Computed values

Calculations on silver(II) fluoride (AgF$_{2}$) in No. 140 with r2SCAN meta-GGA yield an enthalpy of formation of -1.31 eV/atom. Experimentally, AgF2 (Pbca) has a formation enthalpy of -354 kJ/mol (298.15 K).
With r2SCAN+rVV10, we obtain for bismuth oxychloride (BiOCl) in No. 130 a mean atomic volume of 20.8 A^3/atom. In experiments on BiOCl (P4/nmm), the volume is 18.52 Å³/atom (diffraction).
Calculations on LiMnAs in C2 with r2SCAN meta-GGA yield a crystal density of 4.15 g/cm3, an energy relative to competing phases of 389 meV per atom, a cohesive energy of 2.88 eV/atom and a total DOS at the Fermi energy of 0.28 per eV per atom. Measurements on LiMnAs (LiMnP type, P4/nmm) find a density of 4.02 g/cm³ (measured density).
With r2SCAN+U, we obtain for BiCrIrO$_{6}$ in No. 149 a crystal density of 8.17 g/cm3.
Calculations on Rb2Cd5In3O10 in Pm with r2SCAN meta-GGA yield a modulus of elasticity in shear of 44 GPa and an elastic modulus (E) of 117 GPa.
With HSE06 hybrid DFT, we obtain for Rh2O3(II)-type ferric oxide in No. 60 a calculated E$_{g}$ of 3.07 eV. Experimentally, Fe2O3 (α) has a band gap of 2.1 eV (approximate, n-type).
With r2SCAN meta-GGA, we obtain for FeMn$_{3}$Nb$_{2}$ in No. 194 a maximum on-site magnetic moment of 2.44 μB, a magnetization of 0.00 T, a magnitude of the spin polarisation P at the Fermi energy of 0.0 % and a lowest energy among non-FM spin configurations, referenced to FM of -78.8 meV per magnetic atom.
Calculations on AcO$_{6}$Ra$_{2}$Sb in No. 148 with r2SCAN meta-GGA yield a crystal density of 8.60 g/cm3, an energy relative to competing phases of -69 meV per atom and a cohesive energy of 5.37 eV/atom.
Calculations on LaNi$_{2}$P$_{2}$Y in No. 164 with r2SCAN meta-GGA yield a crystal density of 6.29 g/cm3, an energy relative to competing phases of 3 meV per atom, a cohesive energy of 5.32 eV/atom and a total DOS at the Fermi energy of 0.44 per eV per atom.
With r2SCANh, we obtain for sodium manganese dioxide (NaMnO$_{2}$) in No. 141 a maximum on-site magnetic moment of 3.28 μB, a magnetization of 0.00 T and a lowest energy among non-FM spin configurations, referenced to FM of -44 meV per magnetic atom. Experimentally, NaMnO2 (C2/m) has an ordered moment of 2.92 μB (for Mn).
With r2SCAN meta-GGA, we obtain for HfOSe in P4/nmm a crystal density of 10.25 g/cm3, an energy relative to competing phases of 116 meV per atom and a cohesive energy of 6.47 eV/atom.
Calculations on ordered Se$_{4}$I$_{0.5}$Br$_{0.5}$ in No. 1 with rev-vdW-DF2 yield a crystal density of 4.63 g/cm3.
Calculations on B$_{7}$Gd$_{2}$Ir$_{11}$ in No. 6 with r2SCAN meta-GGA yield an enthalpy of formation of -0.49 eV/atom.
With r2SCAN meta-GGA, we obtain for CdInLiNi in No. 216 an enthalpy of formation of -0.22 eV/atom.
With r2SCAN meta-GGA, we obtain for Cu$_{4}$FeLiO$_{8}$ in No. 216 a mean atomic volume of 9.9 A^3/atom.
With r2SCAN meta-GGA, we obtain for Cu3HgS3 in Pm a crystal density of 5.89 g/cm3, an energy relative to competing phases of 43 meV per atom, a cohesive energy of 3.22 eV/atom and a total DOS at the Fermi energy of 0.27 per eV per atom.